DFT results

Compound & Space group & Case & Theory & Result & experiment \\
\hline
carbon & Immm, no. 71 & (0 1 1) slab & r2SCAN+rVV10 & semilocal EA 4.45 eV; ionisation potential from a semi-local functional 5.34 eV & C (diamond, Fd-3m): electron affinity 0.37 eV (bare surface, without hydrogen); C60 (fullerite, Fm-3m): ionisation energy 6.2 eV (UPS) \\
TlIn3S5 & C2/m & - & r2SCAN & magnetization M 0.00 μB/atom & - \\
Fe4Ni3 & P-1 & (013) surface & r2SCAN+rVV10 & work function φ 5.00 eV & - \\
HfZrCN & R3m, no. 160 & - & r2SCAN & bulk modulus 255 GPa & - \\
Sr3Pd2As3 & Cmcm, no. 63 & (0 0 1) slab & the study of adsorption in the RPA (on RPBE's orbitals and structures) & E(top) − E(best other site) for H in the RPA 0.00 eV & - \\
vanadium disilicide & Cmcm, no. 63 & - & r2SCAN & magnetization M 0.00 μB/atom & - \\
Hg8Zn3RuTe12 & P1, no. 1 & - & r2SCAN+rVV10 & magnetization M 0.00 μB/atom & - \\
Ca8Y7Bi8GaSe32 & Cm, no. 8 & - & HSEsol & ΔH_f -1.45 eV atom⁻¹ & - \\
Sc5Ru3 & P6_3/mcm, no. 193 & (10-11) slab & r2SCAN & work function φ 3.44 eV & - \\
bismuth metasilicate & Cmc2_1, no. 36 & - & r2SCAN+D4 & bulk modulus 82 GPa & Bi2SiO5 (monoclinic ferroelectric, Cc): bulk modulus 69 GPa (300 K, high-pressure synchrotron powder XRD) \\
alpha-dysprosium(III) sulfide & - & - & r2SCAN & crystallographic density D_x 6.52 g cm⁻³; decomposition energy (negative if stable) 13 meV atom⁻¹ & density 6.55 g/cm³ (orthorhombic) \\
AgGeSiP3 & Cm & interstitial Cl & the study of a defect (r2SCAN, against HSE06's band edges) & defect formation energy (DFE) with E_F at the center of the band gap, under defect-favoring growth conditions 3.34 eV; energy to form the interstitial from its elemental reservoir at a mid-gap Fermi level 1.62 eV & - \\
rhombohedral bismuth & - & - & r2SCAN & bulk modulus 29 GPa & bulk modulus 31.5 GPa (I) \\
Ca3LaP3 & P213 & - & r2SCAN & bulk modulus 54 GPa & - \\
Sc2Pt3Si2 & Pbam & - & r2SCAN & calculated band-gap energy 0.00 eV & - \\
HfTe4 & P4/mcc, no. 124 & (2 1 0) slab & r2SCAN+rVV10 & γ_surf 0.39 J m-2 & - \\